DFT results

HSE predicts that trigonal B2Al4P5As (P3m1, trigonal) has a calculated smallest valence-to-conduction band gap at the same k-point of 1.418 eV.
SevenNet-l3i5 (machine-learned potential) predicts that Cr4AlInB4 (C2/m) has an atomic volume of 10.3 Å³/atom.
LDA predicts that rhombohedral HgZnSTe (R3m, rhombohedral) has a formation energy from the elements of -0.36 eV/atom.
GGA-PBEsol predicts that monoclinic Rb2H2S (C2/c, monoclinic) has a lowest zone-center optical phonon frequency (negative if imaginary) of -116.5 cm-1, a direction-averaged optical dielectric constant of 3.489 and a directionally averaged long-wavelength refractive index of 1.868.
GGA-PBEsol gives rhombohedral InTlSe2 (R3m, rhombohedral) a density of states within about 0.2 eV of the Fermi energy of 0.209 states/eV per atom, an avg. Fermi velocity vF of 5.987 10⁵ m/s, an elastic modulus C11 of 79.16 GPa, an elastic modulus C12 of 34.21 GPa, an elastic modulus C13 of 28.72 GPa and an elastic modulus C33 of 73.84 GPa.
SCAN+rVV10 gives cubic Tl2VF6 (Fm-3m, cubic) a spin polarization near the Fermi level of 100 % and a highest spin moment of any atom of 1.010 Bohr magnetons.
r²SCAN predicts that tetragonal Ti4NiAg (P4/mmm, tetragonal) (on the lattice of Ti4NiCu) has a lowest zone-center optical phonon frequency (negative if imaginary) of 110.4 cm-1.
LDA predicts that Zn2Ge (Fm-3m) has a density of states within about 0.2 eV of the Fermi energy of 0.206 states/eV per atom, an avg. Fermi velocity vF of 10.59 10⁵ m/s, a GH of 14.41 GPa, an E_Hill of 40.77 GPa, an elastic modulus C11 of 91.37 GPa and an elastic modulus C12 of 73.82 GPa.
AM05 predicts that tetragonal KMg4P3 (P4/mmm, tetragonal) (remark: doubtful) has an orientationally averaged effective hole mass (harmonic average) of 0.743 m_e.
HSE predicts that trigonal BaAl2Ge2O8 (P-3, trigonal) has a conduction-band effective mass of 0.44 m_e.
GGA-PBEsol gives trigonal RbMgSbCl6 (P312, trigonal) an elastic modulus C33 of 14.78 GPa, an elastic modulus C44 of 6.50 GPa, a Hill-averaged Poisson ratio of 0.334, a polycrystalline longitudinal sound velocity of 2.983 km s⁻¹, a transverse acoustic velocity vT in polycrystalline form of 1.490 km s⁻¹ and a θD from the mean sound velocity of 158.1 K.
GGA-PBEsol gives half-Heusler HfPtGe a static dielectric constant of 20.2.
r²SCAN predicts that Nb2RuMo2 (I4/mmm) has an atomic volume of 16.2 Å³/atom.
HSE predicts that VReP2 (P-3m1) has a density of states within about 0.2 eV of the Fermi energy of 0.385 states/eV per atom and an avg. Fermi velocity vF of 5.584 10⁵ m/s.
HSE gives trigonal BaMgBiH (P3m1, trigonal) a calculated smallest valence-to-conduction band gap at the same k-point of 2.247 eV.
LDA predicts that Sc2Se2Te (Immm) has a calculated smallest valence-to-conduction band gap at the same k-point of 1.133 eV.
r²SCAN gives hexagonal NbVRuC (P-6m2, hexagonal) a density of states within about 0.2 eV of the Fermi energy of 0.677 states/eV per atom.
PET-OMat-S (machine-learned potential) gives tetragonal Al6PAs5 (P-4m2, tetragonal) a GH of 40.84 GPa, an E_Hill of 102.5 GPa, an elastic modulus C11 of 132.3 GPa, an elastic modulus C12 of 26.33 GPa, an elastic modulus C13 of 50.97 GPa and an elastic modulus C33 of 106.6 GPa.
rMS-RPBEl gives orthorhombic ZrPtZn (Cmcm, orthorhombic) a formation energy from the elements of -0.88 eV/atom.
r²SCAN gives monoclinic Fr2Rb2Ag4Te3Se (Cm, monoclinic) a formation energy from the elements of -0.76 eV/atom.
r2SCAN+D3(BJ)-ATM gives Cs6OTe2 (Fm-3m) a lowest zone-center optical phonon frequency (negative if imaginary) of 25.62 cm-1, a direction-averaged optical dielectric constant of 4.158, a directionally averaged long-wavelength refractive index of 2.039 and a Δn (ne − no) of 0.000.
AM05 predicts that Ba6S5Te (C2/m) has an atomic volume of 33.9 Å³/atom.
GGA-PBEsol predicts that monoclinic silicon (P21/m, monoclinic) (at 8 GPa) has an atomic volume of 19.0 Å³/atom. Experimentally, Si (Fd-3m) at ambient pressure has a volume of 20.02 Å³/atom (298 K, diffraction).
r²SCAN predicts that monoclinic Au3BiSe4 (C2/m, monoclinic) has a density of states within about 0.2 eV of the Fermi energy of 0.240 states/eV per atom.
PET-OMAD-S (machine-learned potential) predicts that cubic Ti6ZnAl (Pm-3, cubic) has a GH of 53.89 GPa, an E_Hill of 138.9 GPa, an elastic modulus C11 of 197.5 GPa, an elastic modulus C12 of 65.52 GPa, an elastic modulus C44 of 47.05 GPa and a Hill-averaged Poisson ratio of 0.289.
r²SCAN predicts that tetragonal WPdSi2 (P4/mmm, tetragonal) has a formation energy from the elements of -0.07 eV/atom.
HSE06+D3(BJ) predicts that monoclinic phosphorus (P2/m, monoclinic) has an atomic volume of 18.0 Å³/atom. Experimentally, P (Cmce) has a volume of 19.03 Å³/atom (293 K, diffraction).
r²SCAN predicts that tetragonal CdHg2Zn2Se5 (I-4m2, tetragonal) (+2% biaxial strain in the (001) plane, other dimensions held) has an energy relative to the unstrained structure of 7.416 meV/atom and an average in-plane stress (σxx + σyy)/2 (tensile > 0) of 2.146 GPa.
vdW-DF3-opt2 gives orthorhombic Zr4AuCu (Cmmm, orthorhombic) an atomic volume of 20.0 Å³/atom.
LDA predicts that cubic HfZr3C (Pm-3m, cubic) (on the lattice of HfZr3O) has a density of states within about 0.2 eV of the Fermi energy of 0.976 states/eV per atom.
SevenNet-0 (machine-learned potential) predicts that orthorhombic In3GaSbAs3 (Amm2, orthorhombic) has a lowest zone-center optical phonon frequency (negative if imaginary) of 46.67 cm-1.
r2SCAN+D3(BJ) gives tetragonal BeZn3S4 (P-4m2, tetragonal) an orientationally averaged effective hole mass (harmonic average) of 0.446 m_e.